DFT-r2SCAN run on B1 Hf3 N2 (space group Immm, #71), -1.5% biaxial strain in the (001) plane (remark: without LO-TO splitting) finished: highest phonon wavenumber at q = 0 (without LO–TO splitting) = 689 cm-1
PET-OMat-S (machine-learned potential) run on TaNi6Zn (space group P-6m2) (remark: without LO-TO splitting) finished: highest phonon wavenumber at q = 0 (without LO–TO splitting) = 277 cm-1
BEEF-vdW run on CuAu-ordered CuInS2 (space group P-4m2, #115), -0.5% biaxial strain in the (001) plane (remark: without LO-TO splitting) finished: highest phonon wavenumber at q = 0 (without LO–TO splitting) = 283 cm-1; vs measured: unstrained CuInS2 (I-42d): highest zone-centre phonon = 328 cm⁻¹ (infrared spectroscopy)
SevenNet-0 (machine-learned potential) run on Ir1 P1 Ti1 (space group F-43m, #216), at 2 GPa (remark: without LO-TO splitting) finished: highest phonon wavenumber at q = 0 (without LO–TO splitting) = 247 cm-1
DFT-r2SCAN run on ordered Sr2Cd0.5Hg0.5As2 (space group Cm, #8), +0.5% biaxial strain in the (001) plane (remark: without LO-TO splitting) finished: highest phonon wavenumber at q = 0 (without LO–TO splitting) = 175 cm-1
DFT-r2SCAN run on Br4 In1 K3 (space group I4/mmm, #139), +3.6% biaxial strain in the (001) plane, other dimensions held (remark: without LO-TO splitting) finished: highest phonon wavenumber at q = 0 (without LO–TO splitting) = 121 cm-1
DFT-HSE06 run on Y2Se3 (space group P-3m1) (remark: without LO-TO splitting) finished: highest phonon wavenumber at q = 0 (without LO–TO splitting) = 206 cm-1
PET-OMAD-S (machine-learned potential) run on Ag1 Cu2 Rh1 (space group Pmm2, #25) (remark: without LO-TO splitting) finished: highest phonon wavenumber at q = 0 (without LO–TO splitting) = 242 cm-1
DFT-r2SCAN run on Pb2CdSnSe4 (space group R3m), -0.8% uniaxial strain along [0001] (remark: without LO-TO splitting) finished: highest phonon wavenumber at q = 0 (without LO–TO splitting) = 159 cm-1
DFT-r2SCAN run on Ge1 Hg1 Li2 S2 Te2 (space group Fmm2, #42) (remark: without LO-TO splitting) finished: highest phonon wavenumber at q = 0 (without LO–TO splitting) = 397 cm-1
DFT-PBEsol run on ordered Cd0.5Zn0.5S0.75Te0.25 (space group P3m1, #156) (remark: without LO-TO splitting) finished: highest phonon wavenumber at q = 0 (without LO–TO splitting) = 320 cm-1
DFT (LDA) run on Na2Rh (space group Fm-3m) (remark: doubtful; without LO-TO splitting) finished: highest phonon wavenumber at q = 0 (without LO–TO splitting) = 180 cm-1
DFT-PBEsol run on Br1 Cl1 H2 O2 Pb1 Sr1 (space group Cm, #8), +3% uniaxial strain along [100] (remark: without LO-TO splitting) finished: highest phonon wavenumber at q = 0 (without LO–TO splitting) = 3609 cm-1
SevenNet-l3i5 (machine-learned potential) run on WMoPt4 (space group P4/mmm), +1.6% uniaxial strain along [001] (remark: without LO-TO splitting) finished: highest phonon wavenumber at q = 0 (without LO–TO splitting) = 209 cm-1
PET-OMat-S (machine-learned potential) run on ordered Cs0.5Rb0.5BiS2 (space group C2, #5) (remark: without LO-TO splitting) finished: highest phonon wavenumber at q = 0 (without LO–TO splitting) = 298 cm-1
PET-OMat-S (machine-learned potential) run on Nb3 Zn1 (space group Pm-3m, #221) (remark: without LO-TO splitting) finished: highest phonon wavenumber at q = 0 (without LO–TO splitting) = 232 cm-1
DFT-PBEsol run on Au2 Cd1 I4 (space group I-42m, #121), on the lattice of Ag2CdI4 (remark: without LO-TO splitting) finished: highest phonon wavenumber at q = 0 (without LO–TO splitting) = 140 cm-1
DFT-PBEsol run on As1 O4 V1 (space group I41/amd, #141) (remark: without LO-TO splitting) finished: highest phonon wavenumber at q = 0 (without LO–TO splitting) = 863 cm-1
PET-OMat-S (machine-learned potential) run on O2 Pb1 (space group C2/m, #12) (remark: without LO-TO splitting) finished: highest phonon wavenumber at q = 0 (without LO–TO splitting) = 575 cm-1; vs measured: O2 Pb1 (P42/mnm): highest zone-centre phonon = 653 cm⁻¹ (Raman)
rVV10 run on W2TiMoTe8 (space group Pmm2) (remark: without LO-TO splitting) finished: highest phonon wavenumber at q = 0 (without LO–TO splitting) = 256 cm-1
DFT-r2SCAN run on Zn8S7Se (space group P3m1) (remark: without LO-TO splitting) finished: highest phonon wavenumber at q = 0 (without LO–TO splitting) = 340 cm-1
vdW-DF run on MoNi2 (space group Fd-3m) (remark: without LO-TO splitting) finished: highest phonon wavenumber at q = 0 (without LO–TO splitting) = 349 cm-1
DFT-r2SCAN run on Hg1 Se1 Sn3 Te3 (space group Amm2, #38) (remark: without LO-TO splitting) finished: highest phonon wavenumber at q = 0 (without LO–TO splitting) = 144 cm-1
DFT-PBEsol run on Cu2 Mo1 Rh1 (space group P4/mmm, #123) (remark: without LO-TO splitting) finished: highest phonon wavenumber at q = 0 (without LO–TO splitting) = 244 cm-1
DFT-PBEsol run on La1 Lu1 O6 Y2 (space group Pm, #6), +1% uniaxial strain along [100], other dimensions held (remark: without LO-TO splitting) finished: highest phonon wavenumber at q = 0 (without LO–TO splitting) = 572 cm-1
DFT-PBEsol run on Ge2 Rh3 (space group P-3m1, #164) (remark: without LO-TO splitting) finished: highest phonon wavenumber at q = 0 (without LO–TO splitting) = 267 cm-1
PET-MAD-S 1.6 (machine-learned potential) run on Al2 Cu2 Ir1 Pt1 Zr2 (space group P-4m2, #115) (remark: without LO-TO splitting) finished: highest phonon wavenumber at q = 0 (without LO–TO splitting) = 292 cm-1
DFT-r2SCAN run on Mo1 Ni1 Si3 Zr1 (space group Amm2, #38) (remark: without LO-TO splitting) finished: highest phonon wavenumber at q = 0 (without LO–TO splitting) = 389 cm-1
PET-OMAD-S+D3(BJ) (machine-learned potential) run on Zr3SSe5 (space group P3m1), at 2 GPa (remark: without LO-TO splitting) finished: highest phonon wavenumber at q = 0 (without LO–TO splitting) = 336 cm-1
DFT-r2SCAN run on Cs1 Te1 (space group Pbam, #55) (remark: without LO-TO splitting) finished: highest phonon wavenumber at q = 0 (without LO–TO splitting) = 173 cm-1
PET-MAD-S 1.6 (machine-learned potential) run on ordered HgSe0.75Te0.25 (space group R-3m, #166) (remark: without LO-TO splitting) finished: highest phonon wavenumber at q = 0 (without LO–TO splitting) = 136 cm-1
PET-MAD-S 1.6 (machine-learned potential) run on Ga1 La1 N1 Y2 (space group P4/mmm, #123) (remark: without LO-TO splitting) finished: highest phonon wavenumber at q = 0 (without LO–TO splitting) = 360 cm-1